DFT results

Formula; Space group; System; Functional; Remark; Result; lab value
AlB2-type lutetium diboride; -; -; PBEsol; -; "density of states within about 0.4 eV of the Fermi level 0.283 states/eV per atom; shear modulus (Hill average) 185.0 GPa; Young's modulus (Hill average) 417.8 GPa; elastic constant C11 453.6 GPa; elastic constant C12 45.98 GPa; elastic constant C13 84.21 GPa"; -
MgSe; P42/mnm; -; GLLB-SC; -; electron effective mass 0.25 m_e; -
FeCo2Ir2ZnGa2; P4/mmm; 2/2 SL; r2SCAN; -; volume 12.6 Å³/atom; -
Cu3FeS4; P-43m; -; r2SCAN; -; volume 18.9 Å³/atom; -
ordered Mg0.5Zn0.5S; P3m1; 1/1 SL; r2SCAN; -; bulk modulus 68 GPa; -
Mn2FePb3; Cmmm; -; PBEsol; -; "density of states within about 0.4 eV of the Fermi level 0.688 states/eV per atom; spin polarisation near the Fermi level -11.98 %; largest spin moment on one atom 2.520 μB"; -
Sr2AgMg; P21/m; -; PBEsol; -; volume 33.9 Å³/atom; -
germanium diselenide (GeSe2); I-42d; -; r2SCAN; -; "lattice constant a 5.948 Å; lattice constant c 9.543 Å; density 4.536 g/cm³; mean distance to the nearest neighbour 2.372 Å; mean distance from Ge to its 4 nearest neighbours 2.372 Å"; "a = 5.731, c = 9.691 Å (powder X-ray diffraction); GeSe2 (orthorhombic): density = 4.345 g/cm³"
TaSbRh6; P4/mmm; 1/1 SL; PBEsol; -; bulk modulus 258 GPa; -
BaSrCuO3; Pmmm; 1/1 SL; r2SCAN+rVV10; doubtful; largest spin moment on one atom 0.151 μB; -
RhSnPb; Pba2; 2/2 SL; WC; doubtful: it includes the strain energy of another functional's geometry; formation energy -0.21 eV/atom; -
La2AuZnGe2; P-6m2; -; SOGGA11; -; volume 24.4 Å³/atom; -
ordered AlSb0.5As0.5; P-6m2; 3/3 SL; LDA; -; calculated band gap 0.00 eV; -
zinc germanium phosphide (ZnGeP2); R3m; -; BEEF-vdW; -; density of states within about 0.4 eV of the Fermi level 0.129 states/eV per atom; -
Co4PdPtNi6; P3m1; 1/1 SL; PET-OMat-S (machine-learned potential); -; "elastic constant C44 76.36 GPa; Poisson's ratio (Hill average) 0.290; longitudinal speed of sound in a polycrystal 5.481 km/s; transverse speed of sound in a polycrystal 2.979 km/s; elastic Debye temperature 434.7 K"; -
ScInNb2O8; P2; 1/1 SL; r2SCAN; doubtful; hole mass (harmonic mean over directions) 2.350 m_e; -